DFT results

orthorhombic barium silicide, +2.4% biaxial strain in the (100) plane / r2SCAN / lattice parameter along the a axis: 8.863 angstrom / b lattice parameter: 6.911 angstrom / lattice parameter c: 11.87 angstrom / ρ: 3.535 g/cm^3 / mean NN distance: 2.734 angstrom / minimum first-shell distance around Si: 2.392 angstrom [experiment: BaSi2 (Pnma): a = 8.92, b = 6.75, c = 11.57 Å (diffraction, on the paper's own axes); unstrained BaSi2 (orthorhombic BaSi2 type, Pnma): density = 3.54 g/cm³]
hexagonal Ga2Se3 (gallium sesquiselenide) (P6_1, No. 169) / HSE06 / ρ: 4.897 g/cm^3 / mean NN distance: 2.382 angstrom / lattice parameter along the a axis: 6.805 angstrom / lattice parameter c: 19.09 angstrom / d_avg (Se site to first-shell neighbours): 2.430 angstrom
trigonal SnV2S4Se2 (P3m1, No. 156) / HSE06 / net magnetization: 0.3 μB per atom
monoclinic Fe2ZnSe4 (C2/m, No. 12) / vdW-DF2 / density of states N(E) averaged over approximately EF ± 0.2 eV: 0.684 states/eV per atom / spin polarization P close to the Fermi level: -23.28 % / maximum spin magnetic moment on a single atom: 1.259 μ_B
Ta2MoWS8 (Pmm2) / HSE06+D3(BJ) / density of states N(E) averaged over approximately EF ± 0.4 eV: 0.288 states/eV per atom
YbFCl (P4/nmm), at 3 GPa / TASK / onset of the high-absorption region (α ≥ 10/μm): 9.470 eV / reflectance (589 nm): 6.615 % / real refractive index (589 nm): 1.692 / imaginary part of the refractive index at 589 nm: 0.000 / real refractive index (193 nm): 1.848 / imaginary part of the refractive index at 193 nm: 0.000
rhombohedral Ti3Te4 (R-3m, No. 166) / rev-vdW-DF2 / E_f: -0.5 eV per atom
monoclinic ordered TiSi0.75Ge0.25 (P2/m, No. 10), +4.5% uniaxial strain along [100] / PBEsol (remark: doubtful) / energy difference ΔE with respect to the unstrained lattice: 10.00 meV atom⁻¹
tetragonal NbTe4 (niobium tetratelluride) (P4/mcc, No. 124), +2.25% uniaxial strain along [001], other dimensions held / HSEsol / calculated bandgap energy: 0.0 eV [experiment: unstrained NbTe4 (P4/mcc): band gap = 0 eV (metallic, no gap)]
orthorhombic PdTiGeSi (Pmn2_1, No. 31) / r2SCAN / density of states N(E) averaged over approximately EF ± 0.2 eV: 0.305 states/eV per atom
hexagonal Ni2MgTe3 (P6_322, No. 182), +0.8% biaxial strain in the (0001) plane / r2SCAN / strain along the (0001) plane normal: -0.969 %
tetragonal ordered Pd3In0.5Al0.25Ga0.25 (I4/mmm, No. 139), on the lattice of Ni12In2AlGa / r2SCAN / density of states N(E) averaged over approximately EF ± 0.4 eV: 0.554 states/eV per atom
rhombohedral SrAsH (R3m, No. 160), -1.5% biaxial strain in the (0001) plane / r2SCAN-L / hole effective mass (harmonic mean over directions): 0.303 m_e / optical transition energy (median): 4.332 eV / energy difference ΔE with respect to the unstrained lattice: 2.659 meV atom⁻¹ / average in-plane stress (tensile positive): -1.186 GPa
PbSi6CGe6 (R3m) / MACE-MPA-0 (machine-learned potential) (remark: without LO-TO splitting) / top zone-centre optical mode: 468 cm^-1
orthorhombic B2Al3As4Sb (Imm2, No. 44) / PET-OMat-S (machine-learned potential) / bulk elastic modulus: 78 GPa
hexagonal AlRbPH (P6_3mc, No. 186) / HSEsol / me*: 0.41 m_e
orthorhombic FeMnO2F2 (Pmc2_1, No. 26) / r2SCAN / maximum spin magnetic moment on a single atom: 4.070 μ_B
trigonal NbSn3S3Se5 (P3m1, No. 156) / rev-vdW-DF2 / density of states N(E) averaged over approximately EF ± 0.4 eV: 0.250 states/eV per atom
trigonal Bi2In2Au5Co (P3m1, No. 156), at 2 GPa / WC (remark: doubtful) / density of states N(E) averaged over approximately EF ± 0.2 eV: 0.446 states/eV per atom
CuSiF6 (P-1) / SevenNet-l3i5 (machine-learned potential) / volume: 11 A^3/atom
rhombohedral AuPd2W (R-3m, No. 166) / HSE06 / calculated bandgap energy: 0.0 eV
Ti2Co4Al3 (P-3m1) / HSE06 / E_f: -0.6 eV per atom
orthorhombic PbGe2SSe2 (Imm2, No. 44), at 2 GPa / AK13 / optical transition energy (median): 2.947 eV
orthorhombic MoSi2 (moly disilicide) (Pnma, No. 62) / LAK / reflectance (589 nm): 43.10 % / real refractive index (589 nm): 4.646 / imaginary part of the refractive index at 589 nm: 0.885 / real refractive index (193 nm): 2.935 / imaginary part of the refractive index at 193 nm: 3.471 [experiment: MoSi2 (C11b, I4/mmm): refractive index = 2.52 (single crystal, at 281.8 nm, in the basal plane, ellipsometry)]
triclinic C10H8N2O2Se (P-1, No. 2) / rVV10 (remark: without LO-TO splitting) / top zone-centre optical mode: 3125 cm^-1
tetragonal ordered Zr2Zn0.5Cd0.5 (P4/nmm, No. 129) / mBEEF / density of states N(E) averaged over approximately EF ± 0.4 eV: 0.919 states/eV per atom
tetragonal InFeO4 (I4_1md, No. 109) / HSE12s / calculated lowest direct band-gap energy E_dir: 0.725 eV / maximum spin magnetic moment on a single atom: 3.381 μ_B
trigonal Sr3In3Ge2NbO14 (P321, No. 150) / MACE-MPA-0 (machine-learned potential) / volume: 16 A^3/atom
In2Al3P5 (R3m), +0.75% biaxial strain in the (10-10) plane / PBEsol / me*: 0.36 m_e
hexagonal ordered NaSe0.5S0.5 (P6_3mc, No. 186), +1.6% biaxial strain in the (10-10) plane / vdW-DF2 / me*: 0.35 m_e
PbPtO3 (Cmcm) / PBEsol (remark: doubtful: two programs disagree under PBEsol) / Poisson's ratio (Hill): 0.331 / polycrystalline P-wave velocity: 4.090 km s⁻¹
triclinic GaFe2AgTe4 (P1, No. 1) / PBEsol+DMFT (remark: not the ground state) / largest long-lived d-shell local moment in the paramagnetic state: 2.737 μ_B / max. instantaneous d moment: 2.873 μ_B